Simulation summary

Compound, Space group, System, observed, Theory, Remark, Result
tetragonal LuTaO4, "I-4m2, No. 119", -, "LuTaO4 (M'-type fergusonite, P2/a, P2/c): electronic permittivity = 4.18 (ceramic, 300 K, infrared reflectivity fit)", PBE, -, "lowest q = 0 optical phonon frequency ν_opt (minus sign if imaginary) 30.96 cm⁻¹; orientationally averaged electronic relative permittivity εr,∞ 4.407; directionally averaged long-wavelength refractive index 2.099; birefringence (ne − no) -0.111"
Pb2ZrTiO6, Pmm2, -, -, PBEsol, doubtful, me* 1.00 m0
beta-brass (CuZn), Pm-3m, -, -, PBEsol, -, average DOS within approximately ±0.4 eV of the Fermi level 0.253 states/eV per atom
Hf2Ti3C5, R-3m, -1% biaxial strain in the (0001) plane, -, PBE, -, average DOS within approximately ±0.2 eV of the Fermi level 0.155 states/eV per atom; ΔE vs. the undeformed cell 3.765 meV atom⁻¹; ⟨σ∥⟩ (tension positive) -5.436 GPa
epsilon-FeSi, P213, at 4 GPa, "FeSi (B20, P213) at ambient pressure: band gap = 0.05 eV (at low temperature, approximate)", PBE, -, calculated bandgap 0.15 eV
tetragonal NaAgTe, "P4/nmm, No. 129", -, -, PBEsol, -, harmonic mean of the directional hole effective masses 0.147 m0
trigonal Mg3CdZn2Se6, "P3m1, No. 156", cell parameters taken from Mg3CdZn2S6, -, PBEsol, -, harmonic mean of the directional hole effective masses 0.449 m0
orthorhombic Re3Co5, "Pmm2, No. 25", cell parameters taken from Re3Ru5, -, PBEsol, -, average DOS within approximately ±0.2 eV of the Fermi level 1.120 states/eV per atom; spin polarization near EF -33.26 %; largest single-site spin moment (m_max) 1.561 μB
cubic perovskite BaZrO3, -, uniaxially strained by +0.75% along [001], -, PBE, -, ΔE vs. the undeformed cell 0.609 meV atom⁻¹; uniaxial normal stress (compression negative) 1.863 GPa
rhombohedral ScInY2O6, "R3, No. 146", -, -, LAK, -, calculated minimum direct band gap 4.870 eV
MnFePt, Fmm2, -4.5% uniaxial strain along [001], -, PBE, -, volume 12.9 Å3/atom
BiSbS3, -, "sheet, +3% biaxial strain in its plane", -, PBE, doubtful, ionization energy 6.26 eV
rhombohedral GeSb2Se4, "R3m, No. 160", -, -, r²SCAN, doubtful: it includes the strain energy of another functional's geometry, ΔEf -0.21 eV atom⁻¹
monoclinic GeSi2N4, "Pm, No. 6", at 20 GPa, -, SevenNet-0 (machine-learned potential), -, volume 10.4 Å3/atom
Cu2Sb, P4/nmm, -1.5% biaxial strain in the (001) plane, -, r²SCAN, -, average DOS within approximately ±0.2 eV of the Fermi level 0.279 states/eV per atom; ΔE vs. the undeformed cell 3.325 meV atom⁻¹; ⟨σ∥⟩ (tension positive) -2.315 GPa
cubic GeSe, -, -, GeSe (Pnma): formation enthalpy = -50.3 kJ/mol (298.15 K), PET-OMAD-S (machine-learned potential), doubtful: it includes the strain energy of another functional's geometry, ΔEf -0.23 eV atom⁻¹
cubic Ga4PN3, "P-43m, No. 215", -1% (111) biaxial strain, -, GFN1-xTB (tight binding), -, ΔE vs. the undeformed cell 1.707 meV atom⁻¹; ⟨σ∥⟩ (tension positive) -1.835 GPa
GaBP2, R3m, +1% uniaxial strain along [0001], -, PBE, -, calculated bandgap 0.35 eV
rhombohedral CoNiSi4, "R-3m, No. 166", "[11-20] axis strained by +2%, remaining dimensions unchanged", -, LDA, -, calculated bandgap 0.00 eV
orthorhombic LaCoO2Se, "Pmm2, No. 25", -, -, PBEsol, -, lowest q = 0 optical phonon frequency ν_opt (minus sign if imaginary) 113.7 cm⁻¹
GaS, -, freestanding sheet, -, HSE06@PBE, -, calculated bandgap 3.36 eV
3R-WS2, -, -2.25% (0001) biaxial strain, unstrained WS2 (R3m): volume = 17.74 Å³/atom (diffraction), r2SCAN+D3(BJ), -, volume 17.4 Å3/atom
tetragonal ordered Hf0.5Zr0.5O2, "P-4m2, No. 115", "[110] axis strained by +1.6%, remaining dimensions unchanged", -, HSE06@PBE, -, calculated minimum direct band gap 6.228 eV
MgZnO2, P-6m2, +0.8% uniaxial strain along [0001], "MgZnO2 (alloy, P63mc): band gap = 4.5 eV (film)", r²SCAN, -, calculated bandgap 1.81 eV